- monoclinic Mg8Hg7RuSe8S7Cl (#8): r²SCAN+rVV10 volume 25.6 Å^3/atom
- InAl4As5 (P21): r²SCAN volume 23.8 Å^3/atom
- tetragonal Hf4Fe4Ge7 (#139): r²SCAN volume 15.3 Å^3/atom
- orthorhombic CaLa2ZrO6 (#73): r²SCAN volume 16.1 Å^3/atom
- tetragonal NaIr5Zn2Al2As (#129): r²SCAN volume 15.1 Å^3/atom
- rhombohedral perovskite LaGaO3: r²SCAN+U volume 11.8 Å^3/atom; vs experimental value: volume 11.91 Å³/atom (diffraction)
- orthorhombic Sr3AlSb2P (#64): r²SCAN+rVV10 volume 31.6 Å^3/atom
- hexagonal Ca6Mg6Pd6H (#174), spin-restricted: r²SCAN volume 21.3 Å^3/atom
- triclinic HgSi7(P2O7)8 (#2), spin-restricted: r²SCAN volume 11.7 Å^3/atom
- Sr2La3In2TaO12 (P21/c): r²SCAN volume 14.6 Å^3/atom
- orthorhombic LaCu2Al10 (#69): r²SCAN volume 16.8 Å^3/atom
- cubic K3Yb2(PO4)3 (#230): r²SCAN volume 13.3 Å^3/atom
- tetragonal Fe2Be (#140): r²SCAN volume 10.2 Å^3/atom
- L21 Co2TiSn: r²SCAN volume 13.9 Å^3/atom; vs experimental value: volume 14.02 Å³/atom (diffraction)
- triclinic K9Ni5Sn5O19 (#1): r²SCAN+U volume 13.3 Å^3/atom
- Sr3FeGaO6 (Cmcm): r²SCAN+U volume 13.8 Å^3/atom
- monoclinic Co7Ge2 (#12): r²SCAN volume 11.2 Å^3/atom
- triclinic YSc15SnSi15O56 (#1): r²SCAN volume 9.4 Å^3/atom
- antiperovskite Ni3CuN: r²SCAN volume 10.1 Å^3/atom
- orthorhombic ZrGa2Ge (#38): r²SCAN volume 17.7 Å^3/atom
- orthorhombic BiSb3O6 (#62): r²SCAN volume 17.9 Å^3/atom
- GdY2Sc2ZrO12 (P1): r²SCAN volume 12.1 Å^3/atom
- cubic LaH2, spin-restricted: r²SCAN volume 15.2 Å^3/atom; vs experimental value: LaH2 (Fm-3m): volume 15.09 Å³/atom (diffraction)
- ReRuAlSi2 (P3m1): r²SCAN volume 14.7 Å^3/atom